First-principles data

formula  space group  case  theory  remark  highest zone-center phonon frequency [cm⁻¹]  experimental value
hexagonal GaN  -  +2.4% uniaxial strain along [1-100]  optB88-vdW  without LO-TO splitting  647  unstrained GaN (P63mc): highest zone-centre phonon 692 cm⁻¹ (300 K, inelastic x-ray scattering)
HgTe  P3<sub>2</sub>21, trigonal  +0.75% biaxial strain in the (0001) plane  r²SCAN  without LO-TO splitting  178  HgTe (zinc blende, F-43m): highest zone-centre phonon 116 cm⁻¹ (film, 1.5 K, resonant Raman scattering)
Ag<sub>2</sub>LaLi  P4/mmm, tetragonal  -  GGA-PBEsol  without LO-TO splitting  233  -
HgSr<sub>3</sub>  Fm-3m, cubic  -  PET-OMAD-S (machine-learned potential)  without LO-TO splitting  117  -
PtCsRbI<sub>6</sub>  F-43m, cubic  -  GGA-PBEsol  without LO-TO splitting  183  -
rutile-type ZrO<sub>2</sub>  -  -  GGA-PBEsol  without LO-TO splitting  769  ZrO2 (monoclinic, P21/c): highest zone-centre phonon 757 cm⁻¹ (highest Raman-active mode, Raman spectroscopy)
AgCoO2  R-3m  +4.5% shear strain between [0001] and [11-20]  GGA-PBEsol  without LO-TO splitting  624  -
CdCl2  R-3m  +3% biaxial strain in the (0001) plane  PBE+D3(BJ)  without LO-TO splitting  216  -
AlGa<sub>2</sub>AsSb<sub>2</sub>  Imm2, orthorhombic  -  GGA-PBE  without LO-TO splitting  329  -
CsCl-type RbI  Pm-3m, cubic  -  GGA-PBE  without LO-TO splitting  52  RbI (Fm-3m): highest zone-centre phonon 76 cm⁻¹ (film, far-infrared transmission)
TaTiLaO<sub>6</sub>  P312, trigonal  -  GGA-PBE  without LO-TO splitting  728  -
Ag<sub>2</sub>Y  P6/mmm, hexagonal  on the lattice of YGa2  MACE-MPA-0 (machine-learned potential)  without LO-TO splitting  295  -
ordered In<sub>0.5</sub>Ga<sub>1.5</sub>O<sub>3</sub>  R3, rhombohedral  +2.4% uniaxial strain along [0001]  PET-OMAD-S (machine-learned potential)  without LO-TO splitting  633  -
orthorhombic BaI<sub>2</sub>  Pnma, orthorhombic  +4.5% biaxial strain in the (001) plane  MACE-MPA-0 (machine-learned potential)  without LO-TO splitting  102  -
Mo<sub>2</sub>W  Fmmm, orthorhombic  -  r²SCAN  without LO-TO splitting  240  -
Sn<sub>2</sub>YKO<sub>6</sub>  P4/mmm, tetragonal  -  MACE-MPA-0 (machine-learned potential)  without LO-TO splitting  740  -
Hf<sub>2</sub>YKO<sub>6</sub>  Fm-3m, cubic  -  MACE-MPA-0 (machine-learned potential)  without LO-TO splitting  861  -
GaPt<sub>2</sub>Sb  Pmn2<sub>1</sub>, orthorhombic  -  SevenNet-0 (machine-learned potential)  without LO-TO splitting  185  -
Al<sub>2</sub>YLaO<sub>6</sub>  Imm2, orthorhombic  -  r²SCAN  without LO-TO splitting  763  -
LuTbMn4  F-43m  -  SevenNet-0 (machine-learned potential)  without LO-TO splitting  231  -
ZnBeSeTe  P3m1, trigonal  -0.75% biaxial strain in the (0001) plane  GGA-PBE  without LO-TO splitting  495  -
ZnSiN<sub>2</sub>  R-3m, rhombohedral  -1% biaxial strain in the (0001) plane  GGA-PBE  without LO-TO splitting  719  -
demicheleite-(I) (BiSI)  Pnma  +3% uniaxial strain along [010], other dimensions held  PBE+D3(BJ)  without LO-TO splitting  283  BiSI (orthorhombic paraelectric, Pnma): highest zone-centre phonon 285 cm⁻¹ (film, Raman)
CdHgSeTe  Pmm2  -  GGA-PBE  without LO-TO splitting  157  -